Simulation summary

r2SCAN+rVV10 gives monoclinic NdKGeS₄ (P2₁, No. 4) a rms displacement along one axis at 0 K (K) of 0.070 Å, a rms displacement along one axis at 0 K (Nd) of 0.039 Å, a rms displacement along one axis at 0 K (Ge) of 0.043 Å and a rms displacement along one axis at 0 K (S) of 0.056 Å. r2SCAN+U gives monoclinic MoGa₂MnO₆ (C2/c, No. 15) (remark: without LO-TO splitting) a highest zone-center phonon of 758 cm-1. r2SCAN+U predicts that SmCrTeO6 (P-31c) (at 300 K) has a cubic forces at classical thermal displacements percent of harmonic of 13, a four phonon percent of heat carrying phonons scattering of 4 and a tunnelling percent of conductivity of 4. r2SCAN+U gives trigonal MoTa₂O₆ (P3̄1m, No. 162) a vibrational free energy (50 K) of 68 meV/atom, a vibrational free energy (100 K) of 66 meV/atom, a vibrational free energy (200 K) of 58 meV/atom, a vibrational free energy (298 K) of 42 meV/atom, a vibrational free energy (600 K) of -42 meV/atom and a vibrational free energy (1000 K) of -208 meV/atom. r2SCAN+rVV10 and r2SCAN gives monoclinic Al₃AsTe₃ (Cm, No. 8) a mean longitudinal polar phonon of 33 meV. r2SCAN+rVV10 predicts that cubic ordered AlSb₀.₂₅As₀.₇₅ (P4̄3m, No. 215) has a specific heat at 300 K of 0.392 J/(g K). r2SCAN+U predicts that hexagonal SnMn₃O₈ (P6₃mc, No. 186) (temperature: 300 K) has a lattice thermal conductivity of 28 W/(m K), an isotopically pure lattice thermal conductivity of 29 W/(m K), a lattice thermal conductivity in 100 nm grains of 11 W/(m K), a lattice thermal diffusivity of 11 mm²/s, an isochoric heat capacity of 2.64 MJ/(m³ K) and a heat capacity weighted anharmonic linewidth percent of frequency of 0.53. r2SCAN meta-GGA gives elpasolite ErNaRb₂F₆ (remark: has imaginary modes) a highest polar longitudinal frequency of 475 cm-1. r2SCAN+SOC predicts that hole carriers in tetragonal PdK₃H₅ (P4/mbm, No. 127) has a Seebeck coefficient at 900 K (doping 1e+18 per cm³) of 738 μV/K, a Seebeck coefficient at 900 K (doping 1e+19 per cm³) of 540 μV/K, a Seebeck coefficient at 900 K (doping 1e+20 per cm³) of 344 μV/K and a Seebeck coefficient at 900 K (doping 1e+21 per cm³) of 160 μV/K. r2SCAN meta-GGA predicts that AgPdF3 (P21/m) has an electron Frohlich coupling of 2.67, an electron polaron binding of 74 meV, an electron polaron mass of 3.3 m_e, a hole Frohlich coupling of 3.21, a hole polaron binding of 92 meV and a mean longitudinal polar phonon of 28 meV. r2SCAN+SOC gives tetragonal ordered ZnTe₀.₂Se₀.₈ (I4̄m2, No. 119) a undoped conductivity over relaxation time (900 K) of 0.00084 ×10¹⁸ per Ω m s. r2SCAN+SOC gives electrons in Cu2SO4 (Fddd) a Seebeck coefficient at 600 K (doping 1e+18 per cm³) of -573 μV/K, a Seebeck coefficient at 600 K (doping 1e+19 per cm³) of -376 μV/K, a Seebeck coefficient at 600 K (doping 1e+20 per cm³) of -188 μV/K and a Seebeck coefficient at 600 K (doping 1e+21 per cm³) of -55 μV/K. r2SCAN meta-GGA gives diamond-cubic Ge (Fd-3m) a highest mode slope of 4.2 cm-1/GPa, a highest mode Gruneisen parameter of 1.02, a least Gruneisen parameter of modes from 50 cm-1 of 1.02 and a bulk modulus of 72 GPa. When Ge (Fd-3m) is measured, the bulk modulus is 75 GPa (4-coordinated). HSE06+SOC gives hole carriers in rhombohedral Sr₆YScB₆O₁₈ (R3̄, No. 148) (remark: The holes are so heavy that they may hop rather than move in bands, which the calculation assumes) a Seebeck coefficient at 600 K (doping 1e+18 per cm³) of 815 μV/K, a Seebeck coefficient at 600 K (doping 1e+19 per cm³) of 616 μV/K, a Seebeck coefficient at 600 K (doping 1e+20 per cm³) of 418 μV/K and a Seebeck coefficient at 600 K (doping 1e+21 per cm³) of 217 μV/K. r2SCAN+U gives vanadium dioxide(M) (temperature: 300 K) a lattice thermal conductivity (a) of 5.8 W/(m K), a lattice thermal conductivity (b) of 4.7 W/(m K) and a lattice thermal conductivity (c) of 5.3 W/(m K). Measurements on it find a thermal conductivity of 3.5 W/(m K) (polycrystal, 99% dense, 295 K, laser flash). r2SCAN+SOC predicts that triclinic Cu₂C₃S₃ (P1̄, No. 2) (remark: The undoped crystal's own electrons and holes change the coefficient by 10 μV/K or more up to 10²¹ per cm³ at 300 K, up to 10²¹ at 600 K and up to 10²¹ at 900 K, and the second set's often at heavier doping and lower temperature too. Those values, of which some even have their sign reversed, hang on the overlap, and on giving electrons and holes the same relaxation time. r2SCAN can close a real gap. HSE06 gives these bands no gap) has a undoped conductivity over relaxation time (300 K) of 60 ×10¹⁸ per Ω m s, a undoped conductivity over relaxation time (600 K) of 61 ×10¹⁸ per Ω m s and a undoped conductivity over relaxation time (900 K) of 65 ×10¹⁸ per Ω m s.